Calculated properties

WMo$_{3}$S$_{6}$Se$_{2}$ (No. 8), +1.5% equibiaxial strain in (100) by r2SCAN+D3(BJ) → effective mass of electrons 0.64 m_0
Cd6S3Se2Te (P3m1) by DFT-PBE → ρ 5.048 g cm⁻³, average nearest-neighbour interatomic distance 2.620 Å, a-axis length 4.336 Å, lattice constant c 21.34 Å, mean distance between the cadmium site and the 4 closest atoms 2.663 Å
BaSr2Nb3O9 (P4/mmm), +2.4% biaxial strain in the (110) plane by DFT-r2SCAN (remark: doubtful) → ΔE vs. the undeformed cell 13.89 meV atom⁻¹
K4AlTaCl12 (R-3m) by HSE06@PBE → calculated E$_{gap}$ 2.89 eV
GaAlNSb (No. 160) by TPSS (remark: doubtful) → electronic DOS in a window of about ±0.2 eV centered on the Fermi energy 0.246 states/eV per atom, Fermi-surface average of v$_{F}$ 8.928 10⁵ m/s
SnGeSi$_{4}$ (No. 44) by HSE06@PBE → calculated minimum direct energy gap 0.838 eV
NiAs-type CrSb, +2% [11-20] uniaxial strain, lateral dimensions fixed by WC → electronic DOS in a window of about ±0.2 eV centered on the Fermi energy 0.573 states/eV per atom, Fermi-surface average of v$_{F}$ 4.539 10⁵ m/s, electron spin polarization in an energy window around E$_{F}$ 33.82 %, max. atomic spin moment m$_{s}$ 2.875 μB; vs expt.: unstrained CrSb (hexagonal, P63/mmc): ordered moment = 2.7 μB (for Cr, neutron diffraction)
Sb$_{2}$SSeI$_{2}$, atomically thin sheet, under an in-plane biaxial strain of +3% by PBE+D3 → effective mass of electrons 0.43 m_0
GaAl2N3 (P3m1) by GW (G0W0@PBE) → calculated minimum direct energy gap 4.196 eV; vs expt.: GaAl2N3 (alloy, P63mc): band gap = 4.87 eV (film, optical transmittance and reflectance)
MnTiO$_{3}$ (No. 161), at 8 GPa by DFT-r2SCAN → volume per atom 10.3 Å³ per atom; vs expt.: MnTiO3 (R-3) at ambient pressure: volume = 10.89 Å³/atom (diffraction)
MgZnSn2O6 (R3), at 8 GPa by rigid-ion Morse (force field) → volume per atom 10.8 Å³ per atom
alpha-MoSi$_{2}$ (No. 139), +1.6% [110] uniaxial strain, lateral dimensions fixed by rSCAN → calculated E$_{gap}$ 0.00 eV
alpha-NiS (P63/mmc), +2% uniaxial strain along [1-100], other dimensions held by DFT (LDA) → electronic DOS in a window of about ±0.2 eV centered on the Fermi energy 0.622 states/eV per atom, Fermi-surface average of v$_{F}$ 3.517 10⁵ m/s, ΔE vs. the undeformed cell 3.557 meV atom⁻¹, σ$_{uniaxial}$ (tensile > 0) 4.260 GPa
ordered Hf$_{0.25}$Zr$_{0.75}$N (No. 12), uniaxially strained by +2.4% along [100] by vdW-DF-cx → electronic DOS in a window of about ±0.4 eV centered on the Fermi energy 0.314 states/eV per atom
C14 Laves phase TiFe$_{2}$, -4.5% equibiaxial strain in (0001) by AM05 → net spin moment 0.28 μ_B/atom
WMoO6 (P21/m), +2% biaxial strain in the (001) plane by rev-vdW-DF2 → effective mass of electrons 0.71 m_0
InAlPAs (R3m), -1% biaxial strain in the (10-10) plane by HSE06@PBE → calculated E$_{gap}$ 1.53 eV
Bi4Ti3O12 (C2/m), at 12 GPa by GLLB-SC → orientationally averaged effective hole mass (harmonic average) 1.763 m_0
rhombohedral AlF$_{3}$, +3% equibiaxial strain in (0001) by HSE06@PBE → calculated minimum direct energy gap 9.902 eV; vs expt.: unstrained AlF3 (R-3c): band gap = 11.0 eV (approximate value)
cubic Laves phase Be$_{2}$Ta, at 9 GPa by DFT-r2SCAN → a-axis length 6.405 Å, ρ 10.06 g cm⁻³, average nearest-neighbour interatomic distance 2.395 Å, shortest center-to-vertex distance in the Be coordination polyhedron 2.265 Å, maximum first-shell bond length around beryllium 2.265 Å, dilatation ΔV/V -4.669 %; vs expt.: Be2Ta (C15, Fd-3m) at ambient pressure: a = 6.507 Å; Be2Ta (Fd-3m) at ambient pressure: density = 8.95 g/cm³ (given as specific gravity)
Al$_{2}$Se$_{3}$ (No. 9) by vdW-DF-cx → calculated minimum direct energy gap 1.993 eV; vs expt.: band gap = 3.1 eV (α, monoclinic)
HfSn$_{5}$N$_{8}$ (No. 216) by DFT-PBEsol → effective mass of electrons 0.13 m_0
ZrMoC$_{2}$ (No. 166), uniaxially strained by -1.2% along [0001] by DFT (LDA) → volume per atom 11.0 Å³ per atom
Zn4SeTe3 (Pmm2), on the lattice of Mn4SeTe3 by rev-vdW-DF2 → calculated E$_{gap}$ 0.84 eV
4H-SiC (No. 186), at 7.5 GPa by PET-MAD-S 1.6 (machine-learned potential) → lowest optical phonon frequency at Γ (imaginary shown as negative) 191.4 cm-1
WMo2ReS8 (P-6m2, hexagonal), uniaxially strained by +1% along [11-20] by PBE+D3(BJ) → calculated E$_{gap}$ 0.00 eV
CaZnSeTe (R3m), at 1.5 GPa by DFT-PBE → calculated minimum direct energy gap 1.407 eV
AlN, sheet by DFT-r2SCAN → effective mass of electrons 0.53 m_0
LiMnSnO$_{4}$ (No. 26), ↑↓↑↓ spin stacking of (001) planes by revTPSS (remark: doubtful: it includes the strain energy of another functional's geometry) → total energy relative to the ferromagnetically initialized calculation 9.86 meV per Mn atom
3R-MoSe$_{2}$ by optB88-vdW → effective mass of electrons 0.68 m_0; vs expt.: MoSe2 (1H monolayer, P63/mmc): electron mass = 0.8 m_e (monolayer, temperature dependence of Shubnikov-de Haas oscillation amplitude)
TaNbCN (Cm), -2.4% uniaxial strain along [010] by MACE-MPA-0 (machine-learned potential) → ΔE vs. the undeformed cell 9.219 meV atom⁻¹, σ$_{uniaxial}$ (tensile > 0) -11.13 GPa
Rb$_{2}$CdHfSe$_{4}$ (No. 187), -0.75% equibiaxial strain in (0001) by rev-vdW-DF2 → ΔE vs. the undeformed cell 0.762 meV atom⁻¹, average of the two in-plane principal stresses (tension taken as positive) -0.492 GPa